Simulation summary

alpha-As<sub>2</sub>Te<sub>3</sub> by DFT-LDA => volume 26.6 Å³/atom [experimental value: volume = 28.25 Å³/atom (diffraction)]
monoclinic BeCdGeS2O2 [#5] by HSE06 hybrid DFT => volume 16.1 Å³/atom
La5YAu4Ag2 [I4mm] by r2SCAN meta-GGA => volume 26.5 Å³/atom
AgHg<sub>2</sub>GaTe<sub>4</sub> [No. 121] by BEEF-vdW => volume 35.4 Å³/atom
Sn<sub>5</sub>Ge<sub>2</sub>Si<sub>3</sub> [No. 160] by rev-vdW-DF2 => volume 29.1 Å³/atom
HfTiMoPd [No. 99] by PET-OMat-S (machine-learned potential) => volume 17.1 Å³/atom
ReK2RbO4 [I-4, tetragonal], -1.6% biaxial strain in the (001) plane by GGA-PBEsol => volume 19.1 Å³/atom
Sc2S3 [C2/m] by PET-OMat-S (machine-learned potential) => volume 21.4 Å³/atom